Computed values

- rock salt germanium monosulfide (No. 225): r2SCAN mass per unit volume 4.447 g cm⁻³, nearest-neighbor distance averaged over all atoms 2.694 Å, a-axis length 5.388 Å, ⟨d⟩ from the S site to its 6 NNs 2.694 Å; vs experiment: GeS (amorphous): density 3.31 g/cm³ (red-brown form, specific gravity)
- PtCd3Se3Te (P4/mmm): PBEsol mass per unit volume 8.517 g cm⁻³, nearest-neighbor distance averaged over all atoms 2.780 Å, a-axis length 5.608 Å, c-axis length 5.560 Å, ⟨d⟩ from the Cd site to its 6 NNs 2.796 Å
- Sc (Fm-3m): PBEsol mass per unit volume 3.166 g cm⁻³, nearest-neighbor distance averaged over all atoms 3.219 Å, a-axis length 4.552 Å, shortest interatomic distance involving Sc 3.219 Å; vs experiment: a = 4.541 Å (diffraction); Sc (hex, P63/mmc): density 2.99 g/cm³
- fcc nickel: PBE mass per unit volume 8.957 g cm⁻³, nearest-neighbor distance averaged over all atoms 2.487 Å, a-axis length 3.518 Å, ⟨d⟩ from the Ni site to its 10 NNs 2.487 Å; vs experiment: density 8.9 g/cm³ (fibre), a = 3.524 Å (face-centered cubic, 300 K)